In experiments on RbF (Fm-3m), the C44 is 9.1 GPa (rock salt, single crystal).
Q: What does MS2 give for rock-salt RbF?
A: The elastic stiffness constant C$_{33}$ is 60.2 GPa, the elastic stiffness constant C$_{44}$ is 10.5 GPa and the elastic stiffness constant C$_{66}$ is 10.5 GPa.

Task: estimate the HSEsol result for fcc Ir.
Answer: total magnetic moment per atom 0.00 μB per atom

When K2O (Fm-3m) is measured, a = 6.41 Å (C1).
Q: What does AM05 give for antifluorite K$_2$O?
A: The a-axis lattice constant is 6.394 angstrom.

As measured, CsGdZnTe3 (Cmcm) has a = 4.416, b = 16.715, c = 11.699 Å (153 K, X-ray diffraction, on the paper's own axes).
Task: estimate the vdW-DF3-opt2 result for CsGdZnTe$_3$ (space group Cmcm, #63).
Answer: a-axis lattice constant 4.407 angstrom, cell length b 16.609 angstrom and c-axis length 11.680 angstrom

In the lab, Bi12SiO20 (I23) shows a band gap of 3.4 eV (80 K, photocurrent excitation).
Task: estimate the r²SCANh result for Bi$_{12}$SiO$_{20}$ (space group I23, #197) (r2SCAN-optimized structure).
Answer: calculated VBM–CBM gap 3.58 eV

Task: estimate the PBE+U result for Cs$_2$W$_3$O$_9$(TeO$_3$) (space group P6$_3$, #173).
Answer: high-frequency dielectric constant 4.18

As measured, InSe (R3m) has a = 4, c = 24.946 Å (γ-3R, single crystal).
Task: estimate the DFT-r2SCAN result for gamma-InSe (space group R3m, #160).
Answer: a-axis lattice constant 4.040 angstrom and c-axis length 26.099 angstrom

When LaOCl (P4/nmm) is measured, the volume is 19.46 Å³/atom (diffraction).
Q: What does DFT-r2SCAN give for tetragonal LaOCl?
A: The mean atomic volume is 19.6 A^3/atom.

Measurements on YFeO3 (Pnma) find a = 5.576, b = 7.6, c = 5.28 Å (powder XRD, on the paper's own axes).
Q: What does DFT-PBE give for orthorhombic YFeO3 (space group Pnma)?
A: The a-axis lattice constant is 5.653 angstrom, the cell length b is 7.644 angstrom and the c-axis length is 5.285 angstrom.

In the lab, CuAs2O4 (P42/mbc) shows a highest zone-centre phonon of 806.4 cm⁻¹ (tetragonal trippkeite (schafarzikite type), 295 K, Raman spectroscopy).
Task: estimate the r²SCAN+rVV10 result for trippkeite (CuAs$_2$O$_4$) (remark: without LO-TO splitting).
Answer: top zone-centre optical mode 785 1/cm

Task: estimate the revPBE+D3 result for LiFePO$_4$ (space group Pnma, #62) (remark: D3 may have made this false).
Answer: calculated lowest direct bandgap 0.60 eV

Experimentally, NaSi3BO8 (P-1) has a = 7.839, b = 12.373, c = 6.807 Å (triclinic feldspar, B ordered in T1o, single crystal, 300 K, C-1 setting, single-crystal X-ray diffraction, on the paper's own axes).
Q: What does r²SCAN+D3 give for reedmergnerite (NaSi$_3$BO$_8$)?
A: The a-axis lattice constant is 6.797 angstrom, the cell length b is 7.154 angstrom, the c-axis length is 7.410 angstrom, the unit cell angle ∠(b, c) is 115.68 °, the crystallographic angle β is 100.58 ° and the γ is 106.96 °.

Q: What does PBE+U give for half-Heusler HfCoSb (space group F-43m, #216)?
A: The elastic stiffness constant C$_{33}$ is 272 GPa, the elastic stiffness constant C$_{44}$ is 73.5 GPa and the elastic stiffness constant C$_{66}$ is 73.5 GPa.

As measured, CuZn (Pm-3m) has a formation enthalpy of -23.9 kJ/mol.
Q: What does PBE0 give for beta-brass (CuZn) (space group Pm-3m)?
A: The formation energy is -0.12 eV atom⁻¹.

In experiments on Bi2CdS4 (C2/m), a = 13.12, b = 3.986, c = 14.623 Å (single crystal, 296.2 K, single-crystal X-ray diffraction, on the paper's own axes).
Q: What does SCAN give for Bi$_2$CdS$_4$ (space group C2/m, #12)?
A: The a-axis lattice constant is 13.128 angstrom, the cell length b is 3.984 angstrom, the c-axis length is 14.807 angstrom and the crystallographic angle β is 115.98 °.

Measurements on Si2ON2 (Cmc21) find a shear modulus of 100 GPa (ceramic, extrapolated to zero porosity, MgO additive, ultrasonic phase comparison), a Young's modulus of 220 GPa (ceramic, hot-pressed) and a Poisson's ratio of 0.2 (polycrystal, 100% dense, ultrasonic pulse-echo overlap and resonance).
Q: What does vdW-DF3-opt2 give for sinoite (Si$_2$ON$_2$)?
A: The isotropic modulus of rigidity is 92.3 GPa, the E (polycrystalline average) is 218 GPa, the polycrystalline Poisson's ratio ν is 0.182, the elastic stiffness constant C$_{11}$ is 278 GPa, the elastic stiffness constant C$_{12}$ is 59.2 GPa and the elastic stiffness constant C$_{13}$ is 40.2 GPa.